Simulation summary

r2SCAN+U run on FeHfF6 (P-1) finished: formation energy from the elements = -3.50 eV per atom
r²SCAN run on HfTiV (Imma) finished: formation energy from the elements = 0.09 eV per atom
r2SCAN+U run on KNiCl3 (Imma) finished: formation energy from the elements = -1.49 eV per atom
r²SCAN run on Na2Li3AuSb2 (P63/mmc), NM calculation finished: formation energy from the elements = -0.56 eV per atom
r²SCAN run on Pd3Pt3In2Ge (P-62m) finished: formation energy from the elements = -0.46 eV per atom
r2SCAN+U run on RbYMnF6 (F-43m) finished: formation energy from the elements = -3.61 eV per atom
r2SCAN+rVV10 run on VO(PO4) (P-1) finished: formation energy from the elements = -2.46 eV per atom [experiment: VO(PO4) (phase not stated): formation enthalpy = -1658.5 kJ/mol (298 K)]
r2SCAN+rVV10 run on Cu2O(SO4) (C2/m) finished: formation energy from the elements = -1.12 eV per atom [experiment: formation enthalpy = -927.6 kJ/mol (298 K)]
r2SCAN+rVV10 run on CoCl2 (I41/amd) finished: formation energy from the elements = -1.06 eV per atom [experiment: CoCl2 (R-3m): formation enthalpy = -313 kJ/mol (298 K, assessed thermochemical data)]
r2SCAN+U run on FeHPO3 (Cmc21) finished: formation energy from the elements = -1.75 eV per atom
GGA-PBE run on CaAgSb (Pnma) finished: formation energy from the elements = -0.70 eV per atom
GGA-PBEsol run on Cs2TlSb3 (R3m) finished: formation energy from the elements = -0.33 eV per atom
r2SCAN+rVV10 run on CsRbSe2 (P-62m) finished: formation energy from the elements = -1.12 eV per atom
HSE06+D3 run on TlCl (Pm-3m) finished: formation energy from the elements = -1.09 eV per atom [experiment: formation enthalpy = -204.1 kJ/mol (298 K)]
r²SCAN run on BaAgSn (P63/mmc) finished: formation energy from the elements = -0.54 eV per atom
GGA-PBE run on NaCuZrS3 (Cmcm) finished: formation energy from the elements = -1.22 eV per atom